First-principles data

| Compound | Symmetry | System | experiment | Method | Calculated band gap [eV] |
|---|---|---|---|---|---|
| MgSiAs2 | Pna21, No. 33 | - | MgSiAs2 (I-42d): band gap 1.83 eV | mTASK | 2.66 |
| TaSn3S5Se3 | Pm | - | - | r2SCAN+rVV10 | 0.00 |
| RbFeIrAs2 | I-4m2, No. 119 | - | - | optB88-vdW+SOC | 0.00 |
| ordered In0.25Ga0.75P | Pm, No. 6 | P = 3 GPa | - | WC | 1.07 |
| HgZn2Te3 | P3m1, No. 156 | [1-100]–[11-20] shear strain: +3.6% | - | HSE06 hybrid DFT | 0.98 |
| wurtzite CdSe | P63mc | -1% biaxial strain in the (10-10) plane | unstrained CdSe (wurtzite, P63mc): band gap 1.75 eV (298 K) | HSE06 hybrid DFT | 1.54 |
| In4N2PAs | Pmm2, No. 25 | - | - | HISS | 0.00 |
| KLu2FeO6 | R-3, No. 148 | - | - | HISS | 3.28 |
| Y2PdTe | R3m | - | - | HSE12 | 0.00 |
| Cd2Si2P3As | C2 | on the lattice of Mg2Si2P3As | - | PBEsol0 | 2.29 |
| MoZn6 | Fm-3m, No. 225 | - | - | TM | 0.00 |
| TiSeHI | R3m, No. 160 | - | - | DFT-LDA | 0.63 |
| CaMg2Bi2 | P-3m1 | at 0.5 GPa | - | DSH | 1.09 |
| Sc4S3O4 | Amm2, No. 38 | - | - | HSE06 hybrid DFT | 2.58 |
| rock salt MgO | - | -0.8% uniaxial deformation along [110] | unstrained MgO (Fm-3m): band gap 8.0 eV (probably optical gap) | PBE0 | 7.28 |
| MoBr3 | C2/m | - | - | r2SCAN+rVV10 | 2.24 |